AlB2-type YB2 (P6/mmm): calculated and measured properties

### Resistivity at 300 K
| source | value | notes |
|---|---|---|
| PBEsol | 12.94 μΩ cm | calculated |
| r2SCAN | 14.63 μΩ cm | calculated |
| expt. | 39 μΩ cm | 298 K |

### Thermal expansion at 300 K
| source | value | notes |
|---|---|---|
| PBEsol | 5.913 10⁻⁶/K | calculated |
| r2SCAN | 6.7 10⁻⁶/K | calculated |
| PET-OMAD-S (machine-learned potential) | 7.388 10⁻⁶/K | calculated |
| r²SCAN, quasi-harmonic to first order | 6.7 10⁻⁶/K | calculated |
| expt. | 8.5 10⁻⁶/K | along c, 300 to 900 K |

### Lattice constant c
| source | value | notes |
|---|---|---|
| r2SCAN | 3.864 Å | calculated |
| r²SCANh | 3.861 Å | calculated |
| PBEsol | 3.821 Å | calculated |
| revPBE | 3.878 Å | calculated |
| MS2 | 3.862 Å | calculated |
| r²SCAN0 | 3.851 Å | calculated |
| rVV10 | 3.886 Å | calculated |
| HSE06 | 3.847 Å | calculated |
| vdW-DF3-opt2 | 3.845 Å | calculated |
| PBE0 | 3.846 Å | calculated |
| PBE | 3.856 Å | calculated |
| PBE+D3 | 3.832 Å | calculated |
| HSEsol | 3.824 Å | calculated |
| LDA | 3.804 Å | calculated |
| expt. | 3.835 Å | AlB2 type |
| expt. | 3.842 Å | C32 |

### Lattice constant a
| source | value | notes |
|---|---|---|
| PBE+D3 | 3.265 Å | calculated |
| PBEsol | 3.274 Å | calculated |
| PBE0 | 3.288 Å | calculated |
| revPBE | 3.31 Å | calculated |
| LDA | 3.245 Å | calculated |
| HSE06+D3 | 3.252 Å | calculated |
| HSEsol | 3.274 Å | calculated |
| B3LYP | 3.306 Å | calculated |
| r²SCAN+rVV10 | 3.294 Å | calculated |
| r2SCAN | 3.3 Å | calculated |
| vdW-DF2 | 3.323 Å | calculated |
| PBE | 3.294 Å | calculated |
| HSE06 | 3.286 Å | calculated |
| revTPSS | 3.283 Å | calculated |
| expt. | 3.298 Å | AlB2 type |
| expt. | 3.304 Å | AlB2 type |
| expt. | 3.3 Å | AlB2 type |

### Volume
| source | value | notes |
|---|---|---|
| HSEsol | 11.81 Å³/atom | calculated |
| SCAN | 12.04 Å³/atom | calculated |
| r2SCAN | 12.15 Å³/atom | calculated |
| PW91 | 12.12 Å³/atom | calculated |
| PBEsol | 11.83 Å³/atom | calculated |
| vdW-DF-C09 | 11.9 Å³/atom | calculated |
| PBE0 | 12.01 Å³/atom | calculated |
| MS-PBEl | 12.16 Å³/atom | calculated |
| PET-OMAD-S (machine-learned potential) | 11.83 Å³/atom | calculated |
| r²SCAN+D3(BJ) | 12.01 Å³/atom | calculated |
| SevenNet-l3i5 (machine-learned potential) | 12.17 Å³/atom | calculated |
| HSE06 | 12.01 Å³/atom | calculated |
| HSE12s | 12.01 Å³/atom | calculated |
| LDA | 11.53 Å³/atom | calculated |
| expt. | 11.98 Å³/atom | diffraction |
| expt. | 12.12 Å³/atom | diffraction |

### Band gap
| source | value | notes |
|---|---|---|
| PBE | 0.00 eV | calculated |
| MVS | 0.00 eV | calculated |
| TPSS | 0.00 eV | calculated |
| MS-B86bl | 0.00 eV | calculated |
| HSE06 | 0.00 eV | calculated |
| rSCAN | 0.00 eV | calculated |
| rev-vdW-DF2 | 0.00 eV | calculated |
| r2SCAN | 0.00 eV | calculated |
| vdW-DF-C09 | 0.00 eV | calculated |
| BEEF-vdW | 0.00 eV | calculated |
| revPBE | 0.00 eV | calculated |
| LDA | 0.00 eV | calculated |
| WC | 0.00 eV | calculated |
| BLYP | 0.00 eV | calculated |
| expt. | 0 eV | metallic, no gap |